DFT results

InSbS3 [Cmc21] by HSE06+D3(BJ) → calculated band gap Eg 1.0 eV
iron arsenide (Fe2As) [#129] by HSE03 → calculated band gap Eg 0.0 eV [experimental value: band gap = 0 eV (metallic, no gap)]
indium gallium sulfide (InGaS3) [#36], -1.5% biaxial strain in the (010) plane by PBEsol+D3(BJ) → calculated band gap Eg 1.9 eV [experimental value: unstrained InGaS3 (P61): band gap = 2.73 eV (imaging spectroscopic ellipsometry)]
AlAsInP [#156], +3% shear strain between [1-100] and [0001] by hybrid DFT (HSE06) → calculated band gap Eg 1.7 eV